DFT results

According to PBE+D3(BJ), HgBiO2 (space group P4mm) has a formation energy of -0.5 eV per atom.
According to DFT (PBE), ZrNiCu (space group P-62m) has a formation energy of -0.3 eV per atom.
According to DFT-LDA, AgSe3 (space group P4/mmm) has a formation energy of 0.1 eV per atom.
According to DFT (PBE), CaF2-type platinum dialuminide has a formation energy of -0.9 eV per atom. In the lab, PtAl2 (Fm-3m) shows a formation enthalpy of -252 kJ/mol (quoted from the de Boer and Pretorius compilations).
According to rVV10, Ca2BiTaO6 (space group Pmm2) has a formation energy of -2.6 eV per atom.
According to MACE-MPA-0 (machine-learned potential), Mg7MnAs4 (space group P-42m) has a formation energy of -0.2 eV per atom.
At the PBE+D3(BJ) level, LiAuS (space group Fddd) shows a formation energy of -0.8 eV per atom.
At the DFT (r2SCAN) level, In4AlSb5 (space group R3m) shows a formation energy of -0.2 eV per atom.
At the DFT (PBEsol) level, Ge5Sn (space group P2/m) shows a formation energy of 0.0 eV per atom.
At the SCAN level, In3PAs2 (space group I-4m2) (remark: doubtful: it includes the strain energy of another functional's geometry) shows a formation energy of -0.3 eV per atom.
At the r2SCAN+rVV10 level, Ca2ZrTiO6 (space group Amm2) (remark: doubtful: it includes the strain energy of another functional's geometry) shows a formation energy of -3.5 eV per atom.
According to DFT (r2SCAN), NaAgH2O2 (space group Pm) (remark: doubtful: it includes the strain energy of another functional's geometry) has a formation energy of -1.0 eV per atom.
According to DFT (r2SCAN), VN (vanadium nitride) (space group P63/mmc) has a formation energy of -1.3 eV per atom. When VN (Fm-3m) is measured, the formation enthalpy is -217.1 kJ/mol (298.15 K).
According to DFT (PBE), Hf3MoC2N2 (space group P4mm) has a formation energy of -1.0 eV per atom.
At the DFT (PBE) level, ZrW2TiSi4 (space group Pmm2) (remark: doubtful: it includes the strain energy of another functional's geometry) shows a formation energy of -0.2 eV per atom.
At the revPBE level, HfWC (space group P3m1) shows a formation energy of -0.4 eV per atom.